Simulation summary

MACE-MPA-0 (machine-learned potential) gives cubic double perovskite Sr2NiMoO6 a cell volume per atom of 12.7 Å3/atom. Experiment gives Sr2NiMoO6 (I4/m) a volume of 12.16 Å³/atom (diffraction).
AM05 predicts that Hf5ZrZn2O2 (space group Amm2) has a density of states within about 0.4 eV of the Fermi energy of 0.639 states/eV per atom.
hybrid DFT (HSE06) gives RuSeTe (001) (space group P21/c) (thickness t = 12.3 Å) a computed Eg of 1.42 eV.
DFT-PBEsol gives a neutral vacant carbon site (Va_C) in Si4C (space group C2/m) (30 atoms/cell) a density of states within about 0.4 eV of the Fermi energy of 0.209 states/eV per atom.
DFT-PBEsol predicts that TaFePt2 (100) (space group I4/mmm) (thickness t = 5.7 Å) has a surface energy σ of 2.91 J m-2.
rMS-RPBEl predicts that a tin dopant on a silicon site (Sn_Si) in post-perovskite MgSiO3 (1 out of 12) (remark: doubtful: it includes the strain energy of another functional's geometry) has a ΔE_sub of 4.05 eV.
rev-vdW-DF2 gives a cadmium dopant on an indium site (Cd_In) (site 1 of 2) in InSnSb (space group R3m) (1 out of 8) a density of states within about 0.4 eV of the Fermi energy of 0.397 states/eV per atom.
mBEEF gives B-type Lu2O3 a computed largest eigenvalue gap in the neighborhood of the Fermi level of 4.713 eV and a computed HOMO-LUMO energy gap ΔEHL of 4.713 eV. When Lu2O3 (cubic, Ia-3) is measured, the band gap is 5.8 eV.
GFN1-xTB (tight binding) predicts that W3S5Te (space group Cm) (remark: doubtful: it relaxed to a cell whose proportions differ from the given one's by over 8%) has a cell volume per atom of 17.5 Å3/atom.
DFT (LDA) gives a (001) slab of La3RhSe2 (~9 Å thick, indexed on the ordered crystal's axes, outermost Se replaced by Te) a density of states within about 0.2 eV of the Fermi energy of 0.959 states/eV per atom.
vdW-DF-cx predicts that SrTaIr (space group P4/nmm) has a computed Eg of 0.00 eV.
DFT-PBEsol predicts that Ta2NbC3 (10-10) (space group P-3m1) (thickness t = 8.2 Å) has a density of states within about 0.2 eV of the Fermi energy of 0.369 states/eV per atom.
DFT (r2SCAN) gives BaPb2F5I (100) (space group P4/nmm) (thickness t = 6.0 Å) an ionisation energy of 6.85 eV.
DFT-PBEsol predicts that a (010) slab of Sc6Au5Ag (roughly 7 Å in thickness, a {110} face of the cubic parent, outermost gold substituted with lithium) has a density of states within about 0.2 eV of the Fermi energy of 1.579 states/eV per atom.
HISS predicts that Eu2O2S (space group P-3m1) (remark: doubtful) has a computed Eg of 3.01 eV.
DFT-PBEsol gives a (100) slab of PdAgF4 (~11 Å slab cut parallel to {110} of the tetragonal parent structure, with Br occupying the outermost F sites) a computed Eg of 0.00 eV.